{"formula": "iron thallium oxide (FeTlO3)", "sg": "R-3, #148", "case": "+2.25% shear strain between [1-100] and [11-20]", "xc": "DFT-LDA", "highest spin moment of any atom [Bohr magnetons]": 1.947}
{"formula": "cobalt tin oxide (CoSnO3)", "sg": "R-3, #148", "case": "-3% uniaxial strain along [0001]", "xc": "HSEsol", "highest spin moment of any atom [Bohr magnetons]": 2.724}
{"formula": "O", "sg": "P4_2/mnm, #136", "case": "at 4 GPa", "xc": "DFT-LDA", "highest spin moment of any atom [Bohr magnetons]": 0.590}
{"formula": "cobalt indium titanium oxide (CoIn2TiO6)", "sg": "R3, #146", "case": "+2.25% biaxial strain in the (0001) plane", "xc": "DFT (PBEsol)", "highest spin moment of any atom [Bohr magnetons]": 2.527, "strain energy per atom [meV atom⁻¹]": 10.97, "average in-plane stress (tensile positive) [GPa]": 7.071}
{"formula": "GdVO4", "sg": "I41/amd", "case": "-2.4% uniaxial strain along [001]", "xc": "hybrid DFT (HSE06)", "highest spin moment of any atom [Bohr magnetons]": 6.843}
{"formula": "2H delafossite CrCuO2", "case": "spins 90° spiral", "xc": "DFT (PBEsol)", "highest spin moment of any atom [Bohr magnetons]": 2.812, "magnetic energy difference ΔE vs. the FM-start calculation [meV per Cr atom]": -1.604, "measured": "CrCuO2 (R-3m): ordered moment = 2.8 μB (single crystal, for Cr, 5 K, neutron diffraction)"}
{"formula": "Ru2Ir9Co intermetallic", "sg": "P4/mmm, #123", "case": "+2.4% biaxial strain in the (001) plane", "xc": "DFT (PBEsol)", "remark": "doubtful", "highest spin moment of any atom [Bohr magnetons]": 0.685}
{"formula": "potassium silver manganese oxide (KAg2MnO3)", "sg": "Pnma, #62", "xc": "DFT (r2SCAN)", "highest spin moment of any atom [Bohr magnetons]": 3.790}